DFT results

At the r²SCAN level, HfRh2Cu [P4/mmm, tetragonal] shows a DOS near EF (about ±0.2 eV) of 0.836 states/eV per atom and a mean carrier speed at the Fermi energy of 3.005 10⁵ m/s. According to evGW0@r2SCAN, AlGaN2 [P-4m2, tetragonal] (m/n superlattice, m = 3, n = 3) has a calculated E_gap of 4.4 eV. According to PBEsol, LaPrPt10 [Immm] has an enthalpy of formation of -0.7 eV per atom. According to DD-PBE0, Sr2CuO2Br [R-3m, rhombohedral] has a calculated smallest direct gap of 5.088 eV. According to HLE16, Be4TeSe3 [Amm2, orthorhombic] has a mean high-frequency relative permittivity of 5.151 and a long-wavelength index of refraction (isotropic average) of 2.270. At the PET-OMat-S (machine-learned potential) level, B5N4As [Imm2] (remark: without LO-TO splitting) shows a highest phonon wavenumber at q = 0 (without LO–TO splitting) of 1082 cm-1. According to PBEsol, RhPt5 [C2/m] has a θD from elastic constants of 281.5 K. According to r²SCAN, Cs2SrMnBr6 [P-3m1] has a frequency of the lowest Γ-point optical mode (negative values denote imaginary frequencies) of 22.79 cm-1. At the r²SCAN level, Sc2MnAuC [P4/mmm, tetragonal] (under an applied pressure of 2 GPa) (remark: not the ground state) shows a DOS near EF (about ±0.2 eV) of 0.408 states/eV per atom, an electron spin polarization in an energy window around EF of 18.43 % and a largest on-site spin moment of 3.224 μB. At the r²SCAN level, Ta2TiSi2C5 [P3m1] (-4.5% biaxial strain in the (11-20) plane, other dimensions held) shows a frequency of the lowest Γ-point optical mode (negative values denote imaginary frequencies) of 44.91 cm-1. According to r²SCAN, NbTiCN [R3m, rhombohedral] has an enthalpy of formation of -1.3 eV per atom. According to PET-OMat-S (machine-learned potential), AlIn3AsSb3 [Cm, monoclinic] has an enthalpy of formation of -0.2 eV per atom. At the WC level, Mg2CdSc6In3 [C2/m, monoclinic] shows a DOS near EF (about ±0.4 eV) of 0.919 states/eV per atom. At the HSE06 level, ScZrZn2 [P4/mmm] (remark: without LO-TO splitting) shows a highest phonon wavenumber at q = 0 (without LO–TO splitting) of 213 cm-1. At the HSE06 level, ScHfSb [P4/nmm] shows a DOS near EF (about ±0.2 eV) of 0.619 states/eV per atom. At the r²SCAN level, La4Pt2Zn3Ag3 [Fmm2, orthorhombic] shows a mass per unit volume of 8.630 g/cm^3, a nearest-neighbor distance averaged over all atoms of 2.770 Å, a lattice parameter a of 7.740 Å, a lattice parameter b of 9.199 Å, a c-axis length of 15.84 Å and an average distance from the Pt site to its 3 nearest neighbors of 2.633 Å. Experimentally, Ni3S2 (R32) has a highest zone-centre phonon of 351 cm⁻¹ (Raman). According to r²SCAN, Ni3S2 [R32] (remark: without LO-TO splitting) has a highest phonon wavenumber at q = 0 (without LO–TO splitting) of 357 cm-1. At the PBEsol level, InAl2PAs2 [I-4m2] (at 2 GPa) (remark: without LO-TO splitting) shows a highest phonon wavenumber at q = 0 (without LO–TO splitting) of 407 cm-1. According to HSE06, KPt2Se3 [R-3m, rhombohedral] (lattice fixed to that of RbPt2Se3) has a calculated E_gap of 1.8 eV. At the PBEsol level, NbVC [P21/m, monoclinic] shows an average volume per atom of 12 Å³ per atom. According to PET-MAD-S 1.6 (machine-learned potential), Ga5B3Sb8 [R3m, rhombohedral] has an enthalpy of formation of 0.1 eV per atom. As measured, unstrained CuInSe2 (I-42d) has a volume of 24.29 Å³/atom (diffraction). According to r2SCAN0, α-CuInSe2 (biaxial ε∥ = +1.6%, (110) plane) has an average volume per atom of 25 Å³ per atom. At the r²SCAN level, Ca5AsP7 [Cm, monoclinic] shows a mean high-frequency relative permittivity of 8.530 and a long-wavelength index of refraction (isotropic average) of 2.921. At the PBEsol level, HfMoZn4 [F-43m] shows a frequency of the lowest Γ-point optical mode (negative values denote imaginary frequencies) of 97.77 cm-1, a total EPC strength λ of 0.205 and an electron mean free path λ (300 K) of 7.224 nm.